- Ta5Mo3 [P4/mmm]: optB86b-vdW volume per atom 16.9 Å3/atom
- Y4In3GaSe2 [Pm], +0.8% uniaxial strain along [010]: DFT (r2SCAN) volume per atom 25.2 Å3/atom
- Ru5TaSi4 [P4/mmm], biaxial ε∥ = +0.75%, (110) plane: DFT (r2SCAN) volume per atom 13.1 Å3/atom
- Ba2LaNbO6 [R-3]: DFT (r2SCAN) volume per atom 16.2 Å3/atom [measured: Ba2LaNbO6 (C2/m): volume 16.10 Å³/atom (diffraction)]
- MoBiN3 [Cmcm]: AM05 volume per atom 14.2 Å3/atom
- AlSc2N3 [I4/mmm]: DFT (PBEsol) volume per atom 10.4 Å3/atom
- InGa3P4 [Pm], at 1.5 GPa: WC volume per atom 21.4 Å3/atom
- Hf3ZrC2N2 [P4mm]: DFT (PBEsol) volume per atom 11.9 Å3/atom
- TiPtS2Se2 [P-3m1], at 4.5 GPa: DFT (LDA) volume per atom 17.3 Å3/atom
- ZnCd4S2Te3 [R3m]: DFT (PBEsol) volume per atom 28.9 Å3/atom
- ordered AlP0.5As0.25Sb0.25 [R3m], biaxial ε∥ = +3%, (0001) plane: DFT (LDA) volume per atom 23.6 Å3/atom
- Rb4RuO4 [C2/m]: DFT (PBEsol) volume per atom 20.9 Å3/atom
- Pd2CoSi6 [P-3m1]: PET-OMat-S (machine-learned potential) (remark: doubtful: it relaxed to a cell whose proportions differ from the given one's by over 8%) volume per atom 15.0 Å3/atom
- ZrGeO4 [I41/amd], -0.5% biaxial strain in the (001) plane: optPBE-vdW volume per atom 12.1 Å3/atom [measured: unstrained ZrGeO4 (I41/a): volume 10.41 Å³/atom (diffraction)]
- Zn2Ca2AsS2Cl [Imm2]: DFT (r2SCAN) volume per atom 22.4 Å3/atom
- ReMoTiS6 [Cm]: r2SCAN+D3(BJ) volume per atom 17.9 Å3/atom
- orthorhombic IrV, -1.5% [100] uniaxial strain: DFT (r2SCAN) volume per atom 13.5 Å3/atom [measured: unstrained IrV (Cmmm): volume 13.67 Å³/atom (diffraction)]
- HfTaNbC3 [Imm2]: SevenNet-0 (machine-learned potential) volume per atom 11.7 Å3/atom
- HfSiC2 [R3m]: DFT (r2SCAN) volume per atom 13.1 Å3/atom
- In2Al2N2PAs [P1]: DFT (LDA) volume per atom 17.1 Å3/atom
- ordered MgAg2SiSe2.5S1.5 [P1]: DFT (r2SCAN) volume per atom 23.7 Å3/atom
- Cd2Ge [Fm-3m]: WC volume per atom 22.7 Å3/atom
- ordered Ga0.5Al0.5Se0.5S0.5 [P3m1]: MACE-MPA-0+D3(BJ) (machine-learned potential) volume per atom 23.2 Å3/atom
- Mo3Ge4Si2 [C222]: DFT (PBEsol) volume per atom 14.3 Å3/atom
- Ag2Pd5Ni [P2/m]: DFT (PBEsol) volume per atom 14.6 Å3/atom
- ordered KMg0.5Cd0.5P [P-4m2]: DFT (PBEsol) volume per atom 24.7 Å3/atom
- CoHf2N [Cmcm], -2.4% [010] uniaxial strain: hybrid DFT (HSE06) volume per atom 13.6 Å3/atom
- Co6MoTa [P4/mmm]: DFT (r2SCAN) volume per atom 11.4 Å3/atom
- RhZrHf2 [P4/mmm], +0.8% [110] uniaxial strain: optB88-vdW volume per atom 19.8 Å3/atom
- Sr2SiO4 [I4/mmm]: rigid-ion Morse (force field) volume per atom 12.5 Å3/atom
- Fe3YLa2Si6 [C2/m]: DFT (r2SCAN) volume per atom 17.5 Å3/atom
- rutile germanium(IV) oxide, -1% [001] uniaxial strain: rigid-ion Morse (force field) volume per atom 9.4 Å3/atom [measured: unstrained GeO2 (P42/mnm): volume 9.21 Å³/atom (diffraction)]